LDA gives bcc Fe in Im-3m (+3% biaxial strain in the (111) plane) a magnetic moment of 2.27 μB per atom. In experiments on unstrained Fe (bcc, Im-3m), the saturation moment per atom is 2.2 μB (0 K).
PBEsol gives NaCu2 in Fd-3m a ρ$_{calc}$ of 5.512 g/cc, a nearest-neighbor distance averaged over all atoms of 2.664 angstrom, an a of 7.125 angstrom and a mean distance between the copper site and the 6 closest atoms of 2.519 angstrom.
PBE+U gives CrLi$_{2}$O$_{4}$Pd in C2/m, #12 a ΔH$_{f}$ of -1.84 eV per atom.
PBE0@PBE predicts that SrAl2ZrO6 in R32 has a calculated bandgap of 6.13 eV.
SevenNet-l3i5 (machine-learned potential) predicts that vanadium(IV) oxide (VO$_{2}$) in Fm-3m, #225 has a V/N of 9.0 Å^3/atom. Experimentally, VO2 (P21/c) has a volume of 9.84 Å³/atom (diffraction).
SevenNet-0 (machine-learned potential) gives Hf$_{2}$O$_{6}$PbSr in Fm-3m, #225 an incompressibility of 167 GPa.
r2SCAN predicts that rocksalt zirconium(III) nitride in Fm-3m, #225 (uniaxial [110] strain of -2.4%) (remark: without LO-TO splitting) has a top zone-centre optical mode of 508 cm-1.
PBE+U gives a freestanding sheet of cobaltous chloride (CoCl$_{2}$) (in-plane uniaxial ε = +1%, ⊥ shortest lattice translation) an E$_{vac}$ − E$_{VBM}$ of 7.42 eV.
PET-OMat-S (machine-learned potential) gives GeNbSiZr in R3m, #160 a polycrystalline shear modulus in the Voigt-Reuss-Hill approximation of 46.02 GPa, a VRH-averaged elastic modulus E of 123.1 GPa, a C11 of 185.6 GPa, a C12 of 78.24 GPa, a C13 of 112.5 GPa and a C33 of 161.6 GPa.
LAK predicts that FeNi in Pm-3m, #221 (under 2.5 GPa pressure) has a magnetic moment of 1.92 μB per atom. In experiments on Fe0.5Ni0.5 (alloy, Fm-3m) at ambient pressure, the saturation moment per atom is 1.65 μB (magnetisation).
r2SCAN predicts that CaCo$_{2}$O$_{4}$ in Cmcm, #63 (-2.25% (001) biaxial strain, out-of-plane dimension fixed) has a calculated bandgap of 0.89 eV.
rSCAN predicts that TaMoSSe3 in P3m1 has a calculated bandgap of 0.00 eV.
LDA predicts that TaMoSe4 in P-6m2 has a density of electronic states g(E) within roughly 0.2 eV on either side of the Fermi level of 0.450 states/eV per atom.
PBE+D3(BJ) predicts that BiI in F-43m has a V/N of 51.4 Å^3/atom. Experimentally, BiI (C2/m) has a volume of 39.31 Å³/atom (diffraction).
PBE predicts that Mn3Co3AsP2 in P-62m has a V/N of 11.9 Å^3/atom.
PBEsol gives Nb2AsP in Pc (-1.5% uniaxial strain along [100]) a V/N of 16.2 Å^3/atom.
PBEsol gives Au2GeS3 in Fdd2 a reciprocal of the direction-averaged inverse hole effective mass of 0.859 m_e and a total-energy difference E − E_Cc of -25.13 meV per atom.
revPBE predicts that Ga$_{3}$LuO$_{6}$ in R3, #146 has a calculated direct band gap of 2.499 eV.
PBE+U gives Eu$_{2}$P$_{4}$Pd$_{7}$ in Pmn2$_{1}$, #31 a V/N of 17.4 Å^3/atom.
PBE predicts that CoSb$_{2}$Y$_{2}$ in P6$_{3}$/mmc, #194 has a ΔH$_{f}$ of -0.82 eV per atom.
PBE predicts that CoNi$_{2}$PtSi$_{2}$ in P3m1, #156 (in the PtPdNi$_{2}$Si$_{2}$ lattice) has a density of electronic states g(E) within roughly 0.2 eV on either side of the Fermi level of 0.558 states/eV per atom.
PBEsol gives FeCo2Ni4Ag in Pmm2 a V/N of 11.2 Å^3/atom.
PBEsol gives Be in P63/mmc a density of electronic states g(E) within roughly 0.2 eV on either side of the Fermi level of 0.067 states/eV per atom, a polycrystalline shear modulus in the Voigt-Reuss-Hill approximation of 157.4 GPa, a VRH-averaged elastic modulus E of 331.8 GPa, a C11 of 309.6 GPa, a C12 of 32.20 GPa and a C13 of 13.13 GPa. As measured, it has a shear modulus of 147 GPa (isotropic), a Young's modulus of 290 GPa (293 K), a C11 of 292.3 GPa (hcp, single crystal), a C12 of 26.7 GPa (hcp, single crystal, 298 K) and a C13 of 14 GPa (single crystal, 300 K).
HSEsol gives a freestanding sheet of GeI$_{2}$In$_{2}$Pb a calculated bandgap of 0.00 eV.